First-principles data

We ran r²SCAN on Sr₂PtZn₃Ge₄ (No. 115) and found that its lattice constant a is 4.392 Å and its lattice constant c is 10.41 Å.
We ran HSE06@PBE on a sheet of γ-InSe (R3m) (1 layer) and found that its calculated band gap is 2.30 eV. In the lab, InSe (gamma, layered, R3m) shows an optical gap of 1.48 eV (few layers, 5 layers, 300 K, photoluminescence).
We ran r²SCAN on Zr₇TaAu₂C₄As₂ (No. 8) (close pair) and found that its shortest distance between the two Ta atoms is 2.994 Å.
We ran PBEsol on Ba₂Sr₂Ga₁₂AlIn₃ (No. 107) (remark: doubtful) and found that its density of states within about 0.4 eV of the Fermi level is 0.308 states/eV per atom.
When Ca₃Ni₄In₄ (No. 217) is calculated with LDA, the calculated band gap is 0.00 eV.
When a (010)-oriented surface of CaY₅Se₆ (No. 12) (6.0 Å film) is calculated with PET-OMat-S (machine-learned potential), the surface energy is 0.86 J/m2.
We ran HSE06 on a (100)-oriented surface of Mg₃Hf₂TaN₆ (No. 12) (6.6 Å film) and found that its work function is 1.92 eV.
When a (101̄0)-oriented surface of NbCu₂ (No. 194) (8.4 Å film) is calculated with PBEsol, the calculated band gap is 0.00 eV.
We ran PBEsol on Ru₂NiAl₂ (No. 107) and found that its lowest optical phonon at the zone centre (negative if imaginary) is 140.1 cm⁻¹.
When PdNi₂S₄ (No. 141) is calculated with TPSS, the density of states within about 0.4 eV of the Fermi level is 0.573 states/eV per atom.
We ran r²SCAN on Al substituting for Ga in ZrAuGaSn (Pmmm) (1 in 8) and found that its lattice constant a is 4.059 Å, its lattice constant b is 4.269 Å, its lattice constant c is 4.453 Å, its mean distance from the doped site to its 12 nearest neighbours is 2.979 Å and its change in volume per atom is 0.032 %.
We ran r2SCAN+D3(BJ)-ATM on Y₃AuAl₃Ge₂ (No. 157) and found that its density of states within about 0.4 eV of the Fermi level is 0.409 states/eV per atom.